Simulation summary

[r2SCAN] LaAlO₃ (space group #63), at 600 kelvin: lattice thermal conductivity = 2.2 W m⁻¹ K⁻¹, isotope-pure lattice thermal conductivity (LTC) = 2.2 W m⁻¹ K⁻¹, phonon thermal conductivity κph in grains of size 100 nm = 1.8 W m⁻¹ K⁻¹, thermal diffusivity due to phonons = 0.87 mm²/s, isochoric heat capacity Cv = 2.55 MJ/(m³ K), Cv-weighted anharmonic phonon linewidth as % of frequency = 5.2
[r2SCAN] CuMg2InS4 (space group I-42m), at 300 K: lattice thermal conductivity = 8.2 W m⁻¹ K⁻¹, isotope-pure lattice thermal conductivity (LTC) = 8.3 W m⁻¹ K⁻¹, phonon thermal conductivity κph in grains of size 100 nm = 4.0 W m⁻¹ K⁻¹, thermal diffusivity due to phonons = 4.9 mm²/s, isochoric heat capacity Cv = 1.69 MJ/(m³ K), Cv-weighted anharmonic phonon linewidth as % of frequency = 2.4
[r2SCAN] Sr₂CrPaS₆ (space group #14), at 600 kelvin: phonon thermal conductivity along the a axis = 1.1 W m⁻¹ K⁻¹, lattice thermal conductivity along the b axis = 1.3 W m⁻¹ K⁻¹, lattice thermal conductivity along the c axis = 1.2 W m⁻¹ K⁻¹
[r2SCAN] YbCuW₂O₈ (space group #13), at 300 kelvin: phonon thermal conductivity along the a axis = 2.6 W m⁻¹ K⁻¹, lattice thermal conductivity along the b axis = 1.0 W m⁻¹ K⁻¹, lattice thermal conductivity along the c axis = 1.8 W m⁻¹ K⁻¹
[r2SCAN] Co4MnSe8 (space group F-43m), at 600 K (remark: metallic, and in good metals electrons carry most of the heat; the lattice part leaves out scattering by electrons, so may be too high): lattice thermal conductivity = 4.0 W m⁻¹ K⁻¹, isotope-pure lattice thermal conductivity (LTC) = 4.1 W m⁻¹ K⁻¹, phonon thermal conductivity κph in grains of size 100 nm = 2.6 W m⁻¹ K⁻¹, thermal diffusivity due to phonons = 1.9 mm²/s, isochoric heat capacity Cv = 2.10 MJ/(m³ K), Cv-weighted anharmonic phonon linewidth as % of frequency = 1.9
[r2SCAN] CaMg₂WN₄ (space group #31), at 300 kelvin: lattice thermal conductivity = 17 W m⁻¹ K⁻¹, isotope-pure lattice thermal conductivity (LTC) = 18 W m⁻¹ K⁻¹, phonon thermal conductivity κph in grains of size 100 nm = 8.3 W m⁻¹ K⁻¹, thermal diffusivity due to phonons = 8.0 mm²/s, isochoric heat capacity Cv = 2.15 MJ/(m³ K), Cv-weighted anharmonic phonon linewidth as % of frequency = 0.98
[r2SCAN+rVV10] SnSe2 (space group R-3m), at 300 K: lattice thermal conductivity = 7.2 W m⁻¹ K⁻¹, isotope-pure lattice thermal conductivity (LTC) = 7.4 W m⁻¹ K⁻¹, phonon thermal conductivity κph in grains of size 100 nm = 4.7 W m⁻¹ K⁻¹, thermal diffusivity due to phonons = 4.9 mm²/s, isochoric heat capacity Cv = 1.48 MJ/(m³ K), Cv-weighted anharmonic phonon linewidth as % of frequency = 1.5; vs experiment: SnSe2 (P-3m1): thermal conductivity 6.9 W/(m K) (single crystal, in the basal plane, 300 K, laser flash)
[r2SCAN] ZrAs₂O₇ (space group #15), at 600 kelvin: phonon thermal conductivity along the a axis = 2.7 W m⁻¹ K⁻¹, lattice thermal conductivity along the b axis = 2.0 W m⁻¹ K⁻¹, lattice thermal conductivity along the c axis = 2.9 W m⁻¹ K⁻¹
[r2SCAN+U] NiCrO₄·H₂O (space group #15), at 300 kelvin: phonon thermal conductivity along the a axis = 4.0 W m⁻¹ K⁻¹, lattice thermal conductivity along the b axis = 3.8 W m⁻¹ K⁻¹, lattice thermal conductivity along the c axis = 2.8 W m⁻¹ K⁻¹
[r2SCAN] benitoite-type BaSi₄O₉, at 600 kelvin: lattice thermal conductivity = 3.2 W m⁻¹ K⁻¹, isotope-pure lattice thermal conductivity (LTC) = 3.3 W m⁻¹ K⁻¹, phonon thermal conductivity κph in grains of size 100 nm = 2.9 W m⁻¹ K⁻¹, thermal diffusivity due to phonons = 1.1 mm²/s, isochoric heat capacity Cv = 2.88 MJ/(m³ K), Cv-weighted anharmonic phonon linewidth as % of frequency = 2.9
[r2SCAN+U] Ca2CrNbO6 (space group P21/c), at 600 K: lattice thermal conductivity = 3.8 W m⁻¹ K⁻¹, isotope-pure lattice thermal conductivity (LTC) = 3.8 W m⁻¹ K⁻¹, phonon thermal conductivity κph in grains of size 100 nm = 3.2 W m⁻¹ K⁻¹, thermal diffusivity due to phonons = 1.1 mm²/s, isochoric heat capacity Cv = 3.36 MJ/(m³ K), Cv-weighted anharmonic phonon linewidth as % of frequency = 4.0
[r2SCAN+rVV10] Ge₂SeS (space group #160), at 300 kelvin: phonon thermal conductivity along the a axis = 2.5 W m⁻¹ K⁻¹, lattice thermal conductivity along the b axis = 2.5 W m⁻¹ K⁻¹, lattice thermal conductivity along the c axis = 0.36 W m⁻¹ K⁻¹
[r2SCAN] VAl₁₀ (space group #227), at 300 kelvin (remark: metallic, and in good metals electrons carry most of the heat; the lattice part leaves out scattering by electrons, so may be too high): lattice thermal conductivity = 2.1 W m⁻¹ K⁻¹, isotope-pure lattice thermal conductivity (LTC) = 2.1 W m⁻¹ K⁻¹, phonon thermal conductivity κph in grains of size 100 nm = 1.8 W m⁻¹ K⁻¹, thermal diffusivity due to phonons = 0.99 mm²/s, isochoric heat capacity Cv = 2.18 MJ/(m³ K), Cv-weighted anharmonic phonon linewidth as % of frequency = 2.3
[r2SCAN] BaAg₂SnS₄ (space group #23), at 300 kelvin: lattice thermal conductivity = 0.68 W m⁻¹ K⁻¹, isotope-pure lattice thermal conductivity (LTC) = 0.68 W m⁻¹ K⁻¹, phonon thermal conductivity κph in grains of size 100 nm = 0.53 W m⁻¹ K⁻¹, thermal diffusivity due to phonons = 0.44 mm²/s, isochoric heat capacity Cv = 1.53 MJ/(m³ K), Cv-weighted anharmonic phonon linewidth as % of frequency = 6.8
[r2SCAN] orthorhombic-I ZrO2 (space group Pbca), at 600 K: lattice thermal conductivity = 4.6 W m⁻¹ K⁻¹, isotope-pure lattice thermal conductivity (LTC) = 4.7 W m⁻¹ K⁻¹, phonon thermal conductivity κph in grains of size 100 nm = 4.1 W m⁻¹ K⁻¹, thermal diffusivity due to phonons = 1.4 mm²/s, isochoric heat capacity Cv = 3.24 MJ/(m³ K), Cv-weighted anharmonic phonon linewidth as % of frequency = 3.9
[r2SCAN] Ge₃P₄ (space group #215), at 600 kelvin: lattice thermal conductivity = 12 W m⁻¹ K⁻¹, isotope-pure lattice thermal conductivity (LTC) = 13 W m⁻¹ K⁻¹, phonon thermal conductivity κph in grains of size 100 nm = 7.3 W m⁻¹ K⁻¹, thermal diffusivity due to phonons = 6.0 mm²/s, isochoric heat capacity Cv = 1.97 MJ/(m³ K), Cv-weighted anharmonic phonon linewidth as % of frequency = 0.72
[r2SCAN+U] Sr₂MnHfO₆ (space group #12), at 600 kelvin: lattice thermal conductivity = 2.5 W m⁻¹ K⁻¹, isotope-pure lattice thermal conductivity (LTC) = 2.5 W m⁻¹ K⁻¹, phonon thermal conductivity κph in grains of size 100 nm = 2.4 W m⁻¹ K⁻¹, thermal diffusivity due to phonons = 0.78 mm²/s, isochoric heat capacity Cv = 3.16 MJ/(m³ K), Cv-weighted anharmonic phonon linewidth as % of frequency = 5.6
[r2SCAN+rVV10] CrSbSe₃ (space group #11), at 300 kelvin: phonon thermal conductivity along the a axis = 5.4 W m⁻¹ K⁻¹, lattice thermal conductivity along the b axis = 8.6 W m⁻¹ K⁻¹, lattice thermal conductivity along the c axis = 1.1 W m⁻¹ K⁻¹
[r2SCAN+rVV10] Sr₂SiSe₂S₂ (space group #11), at 300 kelvin: phonon thermal conductivity along the a axis = 0.81 W m⁻¹ K⁻¹, lattice thermal conductivity along the b axis = 1.0 W m⁻¹ K⁻¹, lattice thermal conductivity along the c axis = 0.92 W m⁻¹ K⁻¹
[r2SCAN+rVV10] Ba₂YInSe₅ (space group #36), at 600 kelvin: lattice thermal conductivity = 0.93 W m⁻¹ K⁻¹, isotope-pure lattice thermal conductivity (LTC) = 0.93 W m⁻¹ K⁻¹, phonon thermal conductivity κph in grains of size 100 nm = 0.80 W m⁻¹ K⁻¹, thermal diffusivity due to phonons = 0.67 mm²/s, isochoric heat capacity Cv = 1.38 MJ/(m³ K), Cv-weighted anharmonic phonon linewidth as % of frequency = 3.4
[r2SCAN+rVV10] GeSeS (space group #14), at 300 kelvin: phonon thermal conductivity along the a axis = 1.2 W m⁻¹ K⁻¹, lattice thermal conductivity along the b axis = 2.3 W m⁻¹ K⁻¹, lattice thermal conductivity along the c axis = 4.1 W m⁻¹ K⁻¹
[r2SCAN] SrAl₂As₂O₇ (space group #155), at 300 kelvin: lattice thermal conductivity = 4.4 W m⁻¹ K⁻¹, isotope-pure lattice thermal conductivity (LTC) = 4.4 W m⁻¹ K⁻¹, phonon thermal conductivity κph in grains of size 100 nm = 3.3 W m⁻¹ K⁻¹, thermal diffusivity due to phonons = 2.3 mm²/s, isochoric heat capacity Cv = 1.95 MJ/(m³ K), Cv-weighted anharmonic phonon linewidth as % of frequency = 1.8
[r2SCAN] Mg₂Ge₃O₈ (space group #12), at 300 kelvin: phonon thermal conductivity along the a axis = 14 W m⁻¹ K⁻¹, lattice thermal conductivity along the b axis = 19 W m⁻¹ K⁻¹, lattice thermal conductivity along the c axis = 25 W m⁻¹ K⁻¹
[r2SCAN+rVV10] CuGaTeSe (space group I212121), at 600 K: phonon thermal conductivity along the a axis = 3.4 W m⁻¹ K⁻¹, lattice thermal conductivity along the b axis = 3.4 W m⁻¹ K⁻¹, lattice thermal conductivity along the c axis = 3.6 W m⁻¹ K⁻¹
[r2SCAN] LiNbO3-type MgTiO₃, at 300 kelvin: phonon thermal conductivity along the a axis = 13 W m⁻¹ K⁻¹, lattice thermal conductivity along the b axis = 13 W m⁻¹ K⁻¹, lattice thermal conductivity along the c axis = 12 W m⁻¹ K⁻¹; vs experiment: MgTiO3 (R-3): thermal conductivity 6.7 W/(m K) (ceramic, 298 K, 1.7% porosity)
[r2SCAN] BaGe₂ (space group #62), at 300 kelvin: phonon thermal conductivity along the a axis = 0.92 W m⁻¹ K⁻¹, lattice thermal conductivity along the b axis = 1.2 W m⁻¹ K⁻¹, lattice thermal conductivity along the c axis = 1.1 W m⁻¹ K⁻¹
[r2SCAN+rVV10] Ba₃Sc₂Bi₄ (space group #12), at 300 kelvin: phonon thermal conductivity along the a axis = 0.81 W m⁻¹ K⁻¹, lattice thermal conductivity along the b axis = 1.6 W m⁻¹ K⁻¹, lattice thermal conductivity along the c axis = 0.74 W m⁻¹ K⁻¹
[r2SCAN] KMgP (space group P4/nmm), at 600 K: lattice thermal conductivity = 2.2 W m⁻¹ K⁻¹, isotope-pure lattice thermal conductivity (LTC) = 2.3 W m⁻¹ K⁻¹, phonon thermal conductivity κph in grains of size 100 nm = 1.9 W m⁻¹ K⁻¹, thermal diffusivity due to phonons = 1.4 mm²/s, isochoric heat capacity Cv = 1.63 MJ/(m³ K), Cv-weighted anharmonic phonon linewidth as % of frequency = 3.3
[r2SCAN+rVV10] USb2O6 (space group C2/m), at 600 K: phonon thermal conductivity along the a axis = 2.2 W m⁻¹ K⁻¹, lattice thermal conductivity along the b axis = 4.8 W m⁻¹ K⁻¹, lattice thermal conductivity along the c axis = 1.2 W m⁻¹ K⁻¹
[r2SCAN+rVV10] Cu₂CrS₄ (space group #121), at 300 kelvin: lattice thermal conductivity = 8.6 W m⁻¹ K⁻¹, isotope-pure lattice thermal conductivity (LTC) = 8.7 W m⁻¹ K⁻¹, phonon thermal conductivity κph in grains of size 100 nm = 5.3 W m⁻¹ K⁻¹, thermal diffusivity due to phonons = 4.6 mm²/s, isochoric heat capacity Cv = 1.86 MJ/(m³ K), Cv-weighted anharmonic phonon linewidth as % of frequency = 1.3
[r2SCAN+rVV10] CdZnTe₂ (space group #115), at 300 kelvin: phonon thermal conductivity along the a axis = 5.9 W m⁻¹ K⁻¹, lattice thermal conductivity along the b axis = 5.9 W m⁻¹ K⁻¹, lattice thermal conductivity along the c axis = 5.1 W m⁻¹ K⁻¹; vs experiment: Cd0.5Zn0.5Te (alloy, F-43m): thermal conductivity 2.473 W/(m K) (295 K, photopyroelectric diffusivity and effusivity)
[r2SCAN] Y₂Zr₂O₇ (space group #12), at 300 kelvin: phonon thermal conductivity along the a axis = 5.0 W m⁻¹ K⁻¹, lattice thermal conductivity along the b axis = 4.2 W m⁻¹ K⁻¹, lattice thermal conductivity along the c axis = 4.0 W m⁻¹ K⁻¹